crystal, symmetry, system, functional, remark, result, expt.
tetragonal RuFe2ZnC, "P4/mmm, #123", "uniaxial strain ∥ [001]: +3.6%, transverse dimensions constant", PBEsol, -, mean distance to the nearest neighbour 2.073 Å; shortest distance from C to its first shell of neighbours 1.882 Å; longest distance from C to its first shell of neighbours 2.055 Å, -
tetragonal MnCo2Ga3, "P4/mmm, #123", -, HSE06, -, calculated band gap 0.0 eV, -
orthorhombic silicon monotelluride, "Cmc21, #36", +1.5% [001] uniaxial strain, GLLB-SC, -, calculated band gap 1.0 eV, "unstrained SiTe (amorphous): optical gap 1.24 eV (mobility edge to mobility edge transition, pump-probe reflectivity)"
C16H4Br4N4, P-1, -, LDA, doubtful, mean electron mass 3.24 electron masses, -
monoclinic ordered MgS0.25Se0.5Te0.25, "C2, #5", -, HLE17, doubtful, hole mass (harmonic mean over directions) 1.691 m_e, -
orthorhombic BaCu2Se2, -, -, GW (G0W0@r²SCAN), -, calculated smallest direct gap 1.108 eV; median energy of the optical transitions 4.438 eV, band gap 1.63 eV (diffuse reflectance)
orthorhombic iron disulfide, "Pnnm, #58", in the unit cell of FeSe2, r2SCAN, without LO-TO splitting, top optical phonon 330 cm⁻¹, "unstrained FeS2 (pyrite, cubic, Pa-3): highest zone-centre phonon 430 cm⁻¹ (single crystal, 300 K, micro-Raman)"
orthorhombic tridymite (silica), "C2221, #20", -, TPSS, -, calculated smallest direct gap 5.912 eV, "SiO2 (P42/mnm): optical gap 8.75 eV (single crystal, 290 K, optical absorption threshold)"
ε-niobium nitride, "P63/mmc, #194", 6 GPa, PBEsol+SOC, -, density of states within about 0.2 eV of the Fermi level 0.548 states/eV per atom, -
Pu3Al, P4mm, -, PBEsol, -, net moment 0.0 μB per atom, -
orthorhombic SrCaMgPAs, "Cmc21, #36", under biaxial strain of +3.6% in the (100) plane, PET-OMAD-S+D3(BJ) (machine-learned potential), -, volume 25 Å³ per atom, -
tetragonal Li2RaGeSe4, "I-42m, #121", "uniaxial strain ∥ [100]: -2.4%, transverse dimensions constant", PBEsol, -, mean electron mass 0.38 electron masses, -
TiV3Co4Ge4, Pm, -, HSE06, -, calculated band gap 0.0 eV, -
tetragonal chromium monotelluride, "I-4m2, #119", -, r2SCAN, not the ground state, volume 27 Å³ per atom, CrTe (P63/mmc): volume 21.31 Å³/atom (diffraction)
monoclinic CuZnInSe3, "Cm, #8", -, PBEsol, without LO-TO splitting, top optical phonon 226 cm⁻¹, -
monoclinic ordered IrSnSe0.5S0.5, "Pc, #7", under biaxial strain of -2.4% in the (010) plane, r2SCAN, -, volume 19 Å³ per atom, -
Li2TcF6, P-3m1, -, WC, -, energy of formation -2.4 eV per atom, -
Ca2CdO3, C2/c, -, SevenNet-l3i5 (machine-learned potential), -, bulk modulus 108 GPa, -
cubic RuBi2, "Fm-3m, #225", -, r2SCAN, -, calculated band gap 0.0 eV, -
orthorhombic Ge5SnSe4Te2, "Pmm2, #25", -, PET-OMAD-S (machine-learned potential), -, lowest optical phonon at the zone centre (negative if imaginary) -124.4 cm⁻¹, -
monoclinic Nb3W2, "C2/m, #12", -, PBEsol, -, volume 17 Å³ per atom, -
tetragonal Ta4Ir5As5, "I-4, #82", -, PBEsol, -, hole mass (harmonic mean over directions) 0.767 m_e, -
tetragonal LiSr2RuO6, "I4/m, #87", -, WC, doubtful, energy of formation -2.1 eV per atom, -
tetragonal Sc2Cu, "I4/mmm, #139", -, r2SCAN, -, density of states within about 0.2 eV of the Fermi level 1.187 states/eV per atom; mean Fermi velocity 2.368 10⁵ m/s, -